Task: estimate the DFT-HSE06 result for a (100) slab of V2IrTe6 (C2/m) (9.6 Å film).
Answer: net spin moment 0.56 Bohr magnetons per atom

Q: What does r2SCAN+D3(BJ)-ATM give for a Sn-on-Bi substitution in Sr3Bi2Se6 (R-3m) (1 in 6)?
A: The total spin magnetic moment of the cell is 1 Bohr magnetons and the largest single-site spin moment (m_max) is 0.207 Bohr magnetons.

Task: estimate the DFT-HSE06 result for a (110) slab of CaLaYAg (P4mm) (7.7 Å film).
Answer: vacuum work function 2.84 eV

Q: What does DFT-r2SCAN give for a neutral O vacancy defect (5-fold site) in Ba2CaMoO6 (C2/m) (30-atom cell)?
A: The largest single-site spin moment (m_max) is 0.502 Bohr magnetons.

Q: What does DFT-r2SCAN give for Fe2NiGa inverse Heusler alloy?
A: The volume per atom is 11.7 Å3/atom.
Experimentally, Fe2NiGa (Fm-3m) has a volume of 12.07 Å³/atom (diffraction).

Task: estimate the DFT-PBEsol result for a (110)-oriented film of VMnAl2 (about 12 Å thick, with Ga for the outermost Al) (remark: doubtful).
Answer: average nearest-neighbor distance ⟨dNN⟩ 2.471 Å, thickness between the outermost atoms 11.26 Å and nearest-neighbour distance from a substitution site to the rest of the slab 2.563 Å

Task: estimate the DFT-r2SCAN result for a neutral Ni-on-Au antisite defect (14-fold site) in BaNi4Au8 (I4/mmm) (26-atom cell, from the pure elements).
Answer: formation energy 0.85 eV

Q: What does DFT-PBEsol give for Cu4MnSe4 (I-42m)?
A: The incompressibility is 75 GPa.

Task: estimate the DFT-r2SCAN result for a (100) slab of NaAgIn2Te4 (I-42m) (9.6 Å film).
Answer: E_vac − E_VBM 4.90 eV

Q: What does DFT-r2SCAN give for a Hf-on-Ta substitution in TiTaMo2 (P4/mmm) (1 in 8)?
A: The substitution energy E_sub is 0.63 eV.

Task: estimate the TM result for a (11-20) slab of CaZnSbH (R-3m) (8.6 Å film).
Answer: E_vac − E_VBM 4.36 eV

Task: estimate the DFT-PBEsol result for a neutral Pt vacancy defect in Sr2CaPt6PdB2 (P-1) (36-atom cell).
Answer: average DOS within approximately ±0.4 eV of the Fermi level 0.259 states/eV per atom

Q: What does DFT-r2SCAN give for an Y substitutional in rhombohedral Bi (1 in 32)?
A: The substitution energy E_sub is -0.97 eV.

Q: What does DFT-HSE06 give for Pd substituting for Ir in La2IrGe3 (Fmmm) (1 in 4)?
A: The average DOS within approximately ±0.4 eV of the Fermi level is 0.319 states/eV per atom.

Task: estimate the DFT (LDA) result for a neutral O interstitial in BaCaGa (P4/nmm) (24-atom cell, from the pure elements) (remark: doubtful: it includes the strain energy of another functional's geometry).
Answer: formation energy -5.67 eV

Task: estimate the TM result for Zr substituting for Y (7-fold site) in Y4Ir2Pd (R-3m) (1 in 16) (remark: doubtful: it includes the strain energy of another functional's geometry).
Answer: substitution energy E_sub 0.15 eV

Task: estimate the DFT-r2SCAN result for AsNbO4 (P21).
Answer: calculated widest band gap in the vicinity of the Fermi level 3.184 eV and calculated HOMO-LUMO energy gap ΔEHL 3.184 eV

Task: estimate the DFT-r2SCAN result for the (11-20) surface of Mg2Cd3STe4 (R3m) (6.7 Å film).
Answer: E_vac − E_VBM 5.69 eV

Q: What does DFT-HSE06 give for a (001) slab of SrIrIn2Ga2 (Pmma) (7.3 Å film) (remark: doubtful)?
A: The average DOS within approximately ±0.2 eV of the Fermi level is 0.759 states/eV per atom.

Task: estimate the DFT-PBEsol result for a (101) slab of BaFe2Se4 (I4/m) (4.3 Å film) (remark: not the ground state; doubtful).
Answer: vacuum work function 4.40 eV

Task: estimate the DFT-r2SCAN result for a (001) slab of Ca3VN3 (Cmcm) (10.0 Å film).
Answer: E_vac − E_VBM 2.96 eV

Q: What does optB86b-vdW give for a (110) slab of Y2AgSe (Cmcm) (11.7 Å film)?
A: The vacuum work function is 3.10 eV.

Task: estimate the DFT-r2SCAN result for TiV2Mn (Immm).
Answer: average DOS within approximately ±0.2 eV of the Fermi level 0.997 states/eV per atom and average electron speed at the Fermi level 2.942 10⁵ m/s

Q: What does DFT-PBEsol give for B20 PtAl?
A: The heat of formation is -1.05 eV per atom.
Experiment gives it a formation enthalpy of -47.95 kcal/mol (298 K).